DFT results

Compound  Symmetry  System  Theory  Computed Eg [eV]  expt.
tetragonal ordered Na0.5Li0.5BaF3  P4/mbm  -  HSE  8.55  -
monoclinic NbOBr3  C2  NSP calculation  vdW-DF3-opt2  1.27  -
tetragonal ReZrBa2O6  P4/mmm  -  r²SCAN  1.48  -
KAuS  Cmcm  -  HSE  2.99  -
LaZnNTe  Pna21  -  an optimally tuned hybrid with spin-orbit coupling  2.32  -
Ba2ZrTiO6  Amm2  -  r2SCANh  4.14  Ba2ZrTiO6 (alloy, Pm-3m): band gap 3.3 eV (diffuse reflectance)
CsAsTeO6  P4122  -  HSE  1.98  -
CsSO3  P63mc  -  GGA-PBE  5.07  -